(11-23) CoFe3Sc2 surface [R-3m] by DFT (r2SCAN) -> surface energy σ 2.15 J/m²
ZrHf2GeO8 [I-42m] by G0W0 from r2SCAN, before the exciton -> computed G0W0 band gap without excitonic effects 6.50 eV
(0001) Pt2IrNi2 surface [R-3m], slab: large by DFT (r2SCAN) -> r2SCAN-calculated fluorine adsorption energy ΔE_F 0.87 eV
Ba3BeV4P8O32 [P1] by r2SCAN+U -> enthalpy of formation -2.72 eV atom⁻¹
(010) arsenopyrite-type cobalt diantimonide surface, without spin polarization by DFT (r2SCAN) -> surface energy σ 1.02 J/m²
silicon diselenide (SiSe2) [I41/a] by r2SCAN+rVV10 -> enthalpy of formation -0.49 eV atom⁻¹ [observed: SiSe2 (Ibam): formation enthalpy -180 kJ/mol (298 K, thermochemical tables)]
Na2NbSbO6 [P21/c] by an optimally tuned hybrid (PBE-based, with a spin-orbit correction) -> computed Eg^dir − Eg (optimally tuned hybrid) 0.02 eV
AgTa2ZrN [P4/nmm], without spin polarization by DFT (r2SCAN) -> density 12.15 g/cm³, energy of cohesion 6.47 eV atom⁻¹, DOS at EF 0.607 per eV per atom